With GGA-PBEsol, we obtain for ordered Mg0.25Cd0.25Zn0.5O in #156 (+1.5% biaxial strain parallel to (0001), zero out-of-plane strain) a theoretical E_gap of 0.41 eV.
Calculations on Li2PbMgP2O8 in #147 ([11-20] axis strained by +1.6%, remaining dimensions unchanged) with GGA-PBE yield a theoretical E_gap of 4.74 eV.
With HSE06@PBE, we obtain for ordered W0.75Mo0.25Se2 in #187 a theoretical E_gap of 1.34 eV.
With PBE0@PBE, we obtain for Zn2Ga3AlO8 in R-3m (+1.5% biaxial strain in the (0001) plane, other dimensions held) a theoretical E_gap of 5.16 eV.
With GW (G₀W₀@PBE), we obtain for cubic lead titanium oxide a theoretical E_gap of 3.04 eV.
Calculations on Ru3Cu4Al3 in #6 (under an applied pressure of 10 GPa) with GGA-PBEsol yield a theoretical E_gap of 0.00 eV.
Calculations on BiRuAl2O6 in #146 (in the BiRuFe2O6 lattice) with SCAN yield a theoretical E_gap of 0.00 eV.
With GFN1-xTB (tight binding), we obtain for NbMo3S8 in Pmm2 (+4.5% uniaxial strain along [001]) (remark: doubtful: it relaxed to a cell whose proportions differ from the given one's by over 8%) a theoretical E_gap of 0.00 eV.
With r²SCAN, we obtain for La5Pb3 in #193 (+2.4% biaxial strain parallel to (0001), zero out-of-plane strain) a theoretical E_gap of 0.00 eV.
Calculations on Pb3Sn2ZnS6 in #99 with r²SCAN yield a theoretical E_gap of 0.47 eV.
Calculations on AgH4YO4 in #10 with PBE0@PBE yield a theoretical E_gap of 4.17 eV.
Calculations on AuAlSSe in #9 with r²SCAN yield a theoretical E_gap of 1.88 eV.
Calculations on W6Mo in #69 (+2% (010) biaxial strain) with GGA-PBE yield a theoretical E_gap of 0.00 eV.
Calculations on silver(I) sulfide in #63 with GLLB-SC yield a theoretical E_gap of 2.12 eV. Experiment gives Ag2S (P21/c) a band gap of 1.1 eV (approximate).
Calculations on ordered Si0.5Ge0.5 in #119 with GW (G₀W₀@PBE) yield a theoretical E_gap of 0.93 eV. Measurements on Si0.5Ge0.5 (alloy, amorphous) find an optical gap of 1.43 eV (film, hydrogenated a-Si,Ge:H, about 50 at.% Ge, magnetron sputtered, Tauc plot).
With r²SCAN, we obtain for LaSi2NbO8 in I-4m2 (+0.75% biaxial strain in the (001) plane) a theoretical E_gap of 2.61 eV.
With PBE+D3(BJ), we obtain for HfSSe in #164 (P-3m1 ordering, 12% unlike pairs) a theoretical E_gap of 0.20 eV.
Calculations on Ruddlesden-Popper Sr2ZrO4 in #139 (uniaxial strain ∥ [110]: +1%) with GGA-PBEsol yield a theoretical E_gap of 3.15 eV.
With HSE06@PBE, we obtain for ordered Cd0.25Zn0.75Te in #8 (-2.25% (001) biaxial strain) a theoretical E_gap of 1.90 eV.
With HSE06+D3(BJ), we obtain for a sheet of BiTeCl a theoretical E_gap of 2.52 eV.
Calculations on SrAl6HfO12 in #5 (-1.5% (001) biaxial strain) with GGA-PBE yield a theoretical E_gap of 3.42 eV.
With MS2, we obtain for CrMoC in #156 a theoretical E_gap of 0.00 eV.
With GGA-PBE, we obtain for ordered CsPbBr1.5I1.5 in #65 (-0.75% (010) biaxial strain) a theoretical E_gap of 1.24 eV. As measured, CsPbBr1.5I1.5 (alloy, Pnma) has a band gap of 2.17 eV (film, 295 K, optical absorption).
Calculations on cubic lead zirconium oxide in #221 with GGA-PBEsol yield a theoretical E_gap of 2.20 eV.
With GW (G₀W₀@PBE), we obtain for cinnabar-type mercury(II) selenide a theoretical E_gap of 1.15 eV. Measurements on HgSe (F-43m) find a band gap of 0.0 eV (zero-gap material).
With WC, we obtain for WCu in #129 a theoretical E_gap of 0.00 eV.
Calculations on tungstic oxide in #221 (+1% biaxial strain parallel to (001), zero out-of-plane strain) with GW (G₀W₀@PBE) yield a theoretical E_gap of 0.97 eV. When unstrained WO3 (γ, monoclinic I) is measured, the band gap is 2.6 eV (298 K).
Calculations on ordered LiBr0.5Cl0.5 in #166 with HSE06@PBE yield a theoretical E_gap of 6.27 eV.
Calculations on divanadium nitride in #162 (in the Nb2N lattice) with GGA-PBEsol yield a theoretical E_gap of 0.00 eV.
With LAK, we obtain for ordered Mg0.5Hg0.5Se in #123 (under an applied pressure of 1.5 GPa) a theoretical E_gap of 0.00 eV.
With RPBE, we obtain for a 2D sheet of ZrSnS2Se2 (under an in-plane biaxial strain of +2%) a theoretical E_gap of 0.16 eV.
Calculations on hexaboron monoxide in #166 with GGA-PBE yield a theoretical E_gap of 1.89 eV.